Calculated properties

formula	symmetry	system	theory	remark	result	expt.
tetragonal Mo2Ag2CuAl3	#99	-	PBEsol	-	bulk modulus 155 GPa	-
monoclinic BaTa3O8	#12	-	r2SCAN	-	density of states within about 0.4 eV of the Fermi level 0.362 states/eV per atom	-
monoclinic Cs2BiSbO4	#5	-	MACE-MPA-0+D3(BJ) (machine-learned potential)	doubtful: it relaxed to a cell whose proportions differ from the given one's by over 8%	energy of formation -1.62 eV per atom	-
monoclinic CoCu2Al4	#12	-	PBEsol	-	density of states within about 0.2 eV of the Fermi level 0.505 states/eV per atom	-
cubic KNbN2	#227	-	PET-MAD-S 1.6+D3(BJ) (machine-learned potential)	-	bulk modulus 98 GPa	-
tetragonal ordered In0.5Al0.5Ag3	#123	-	HSE12s	-	calculated band gap 0.00 eV	-
urea phase I (CH4N2O)	-	-	r²SCAN+D3(BJ)	-	mean electron mass 0.76 electron masses	-
tetragonal GaBSb2	#115	-	PBEsol	-	elastic constant C44 54.12 GPa; Poisson's ratio (Hill average) 0.247; Vickers hardness (empirical estimate) 6.626 GPa; longitudinal speed of sound in a polycrystal 4.701 km/s; transverse speed of sound in a polycrystal 2.724 km/s; elastic Debye temperature 317.6 K	-
hexagonal Nb3VS8	#187	-	r²SCAN+D3(BJ)	-	energy of formation -1.24 eV per atom	-
orthorhombic Ta2Pd3Pt3	#47	-	SevenNet-0 (machine-learned potential)	-	lowest optical phonon at the zone centre (negative if imaginary) 59.46 cm⁻¹	-
trigonal Cr2TaWN4	#156	-	PET-OMat-S (machine-learned potential)	without LO-TO splitting	top optical phonon 774 cm⁻¹	-
monoclinic ordered Sn0.3Si0.7	#8	-	r2SCAN	-	hole mass (harmonic mean over directions) 0.166 m_e	-
orthorhombic Pd4Ag5	#71	-	MACE-MPA-0 (machine-learned potential)	-	energy of formation -0.05 eV per atom	-
tetragonal Si3Ge2Sn	#119	-	r2SCAN	-	lattice constant a 4.015 Å; lattice constant c 17.18 Å; density 4.175 g/cm³; mean distance to the nearest neighbour 2.437 Å	-
monoclinic Ag2CdSiS2Se2	#5	+0.8% axial strain in the [010] direction	PBEsol	-	hole mass (harmonic mean over directions) 1.008 m_e; energy relative to the unstrained cell 0.124 meV/atom; uniaxial stress, positive in tension 0.238 GPa	-
ScAg5	C2/m	-1% biaxial strain in the (010) plane	HSE06	-	calculated band gap 0.00 eV	-
Mn2W7	P-3m1	-	PET-OMat-S (machine-learned potential)	-	shear modulus (Hill average) 111.0 GPa; Young's modulus (Hill average) 290.5 GPa; elastic constant C11 405.6 GPa; elastic constant C12 178.7 GPa; elastic constant C13 172.7 GPa; elastic constant C33 423.2 GPa	-
orthorhombic V3CP	#63	-	r2SCAN	-	lattice constant a 3.111 Å; lattice constant b 9.626 Å; lattice constant c 7.485 Å; density 5.801 g/cm³; mean distance to the nearest neighbour 2.085 Å	-
hexagonal NbCo3Ge2	#194	-	MACE-MPA-0 (machine-learned potential)	-	shear modulus (Hill average) 80.83 GPa; Young's modulus (Hill average) 215.6 GPa; elastic constant C11 353.6 GPa; elastic constant C12 180.6 GPa; elastic constant C13 146.2 GPa; elastic constant C33 302.6 GPa	-
KLaHfTiO6	F-43m	-	LDA	doubtful	hole mass (harmonic mean over directions) 1.260 m_e	-
C4H5NO4S	P-1	+3% biaxial strain in the (001) plane	r²SCAN+rVV10	-	calculated smallest direct gap 4.001 eV	-
zircon ScVO4	-	+3% isotropic strain within the (001) plane	PET-OMAD-S+D3(BJ) (machine-learned potential)	-	volume 11.9 Å³ per atom	unstrained ScVO4 (I41/amd): volume 11.72 Å³/atom (diffraction)
Pd2Sn3	P63/mmc	-1.5% biaxial strain in the (10-10) plane	PBEsol	-	density of states within about 0.2 eV of the Fermi level 0.321 states/eV per atom; energy relative to the unstrained cell 4.165 meV/atom; mean in-plane stress, positive in tension -2.010 GPa	-
tetragonal Mn4Co5	#139	-	HSE06	-	net moment 2.63 μB per atom	-
tetragonal SrAu2F12	#115	-	rev-vdW-DF2	doubtful	hole mass (harmonic mean over directions) 4.211 m_e	-
trigonal ordered Hf0.5Ti0.5As0.5Sb0.5	#156	P3m1 atomic arrangement with 25% mixed pairs	r²SCAN-L	doubtful: it includes the strain energy of another functional's geometry	energy relative to the P63mc order -54.95 meV/atom	-
cubic Ba2GaVO6	#225	-	PBEsol	-	bulk modulus 169 GPa	-
tetragonal Ga2S3	#109	+2% axial strain in the [001] direction	HSE06	-	mean transverse strain -0.273 %	-
orthorhombic ordered Nb0.5Ta0.5	#65	-	mBEEF	-	calculated band gap 0.00 eV	-
cubic RhPdIn2	#225	-	PBEsol	without LO-TO splitting	top optical phonon 161 cm⁻¹	-
trigonal Cd3HfRh8	#156	-	r2SCAN	-	volume 16.1 Å³ per atom	-
triclinic C10H15N3S8	#1	-	PET-OMat-S+D3(BJ) (machine-learned potential)	-	volume 12.2 Å³ per atom	-